Computed values

When the (100) surface of Ga5P4As (Imm2) (3.9 Å film) is calculated with LDA, the electron affinity is 3.89 eV.
When TiTaNbC3(11-20) (No. 156) (d_slab = 9.3 Å) is calculated with LDA, the mean distance to the nearest neighbour is 2.112 Å, the distance between the film's outermost nuclei is 7.779 Å and the shortest distance between two atoms is 2.018 Å.
We ran PBEsol on cadmium replacing indium (site 2 of 2) in ordered In0.4Ga0.6As (No. 8) (site fraction 1/6) and found that its substitution energy is 0.66 eV.
We ran MACE-MPA-0 (machine-learned potential) on zinc-blende InAs (F-43m) and found that its longitudinal speed of sound in a polycrystal is 3.881 km/s, its transverse speed of sound in a polycrystal is 1.966 km/s and its elastic Debye temperature is 211.8 K. Experiment gives InAs (F-43m) a longitudinal speed of sound of 4.28 km/s, a transverse speed of sound of 2.35 km/s and a Debye temperature of 251 K (zincblende, calorimetric, low-temperature limit).
We ran rigid-ion Morse (force field) on spinel CoCr2O4 (remark: not the ground state) and found that its volume is 10.5 Å³/atom. When it is measured, the volume is 10.34 Å³/atom (diffraction).
We ran SevenNet-0+D3(BJ) (machine-learned potential) on ordered SrZr0.75Ti0.25O3 (No. 229) (remark: doubtful: the cell and its end members may not have kept one structure) and found that its energy of mixing from SrTiO3 and SrZrO3 in the Pm-3m structure is 14.12 meV/atom.
We ran PBEsol on hcp Lu(0001) (d_slab = 21.9 Å) and found that its density of states within about 0.2 eV of the Fermi level is 2.054 states/eV per atom.
When In4GaSb5 (Cm) is calculated with RPBE, the density of states within about 0.4 eV of the Fermi level is 0.027 states/eV per atom.
We ran PBEsol on Cd3F2Br3Cl (No. 42) and found that its highest zone-centre vibration of the computed cell is 477.4 cm⁻¹.
We ran PBEsol on L10 CoNi(110) (d_slab = 8.6 Å) and found that its mean distance to the nearest neighbour is 2.395 Å, its distance between the film's outermost nuclei is 6.804 Å and its shortest distance between two atoms is 2.376 Å.
When Ge substituting for Al (6-fold site) in MgAl2O4 (R3m) (12.5% Ge) is calculated with PBEsol (remark: doubtful), the net spin moment of the cell is 0.438 μB and the largest spin moment on one atom is 0.155 μB.
We ran SevenNet-0 (machine-learned potential) on Ta2O5(010) (No. 59) (d_slab = 6.5 Å) and found that its surface energy is 0.61 J/m2.